compound, space group, system, method, result, experiment
RuIr6 (100), #12, 8.5 Å thick film, DFT (PBEsol), surface energy 3.6 J/m2, -
CsCoCl3, P63/mmc, -, MACE-MPA-0 (machine-learned potential), volume 28 Å³/atom, volume = 27.09 Å³/atom (diffraction)